DFT results

Task: estimate the r²SCAN+rVV10 result for tetragonal YOS (space group I4/mmm).
Answer: cell volume per atom 17.6 Å³ per atom

Task: estimate the r²SCAN result for rhombohedral LiOs2Rh2 intermetallic (space group R-3m).
Answer: cell volume per atom 13.9 Å³ per atom

Q: What does r²SCAN+D4 give for CdB21N21 (space group P-6)?
A: The cell volume per atom is 11.8 Å³ per atom.

Task: estimate the r²SCAN+rVV10 result for Li2S (space group Pnma).
Answer: cell volume per atom 14.2 Å³ per atom
Experiment gives Li2S (Fm-3m) a volume of 15.62 Å³/atom (diffraction).